Benchmark for TbAg2In (Fm-3m)

Volume. Calculations give 21.6 Å³/atom with DFT-PBE and 20.99 Å³/atom with DFT-r2SCAN. In the lab it is 20.50 Å³/atom (diffraction) and 20.84 Å³/atom (diffraction).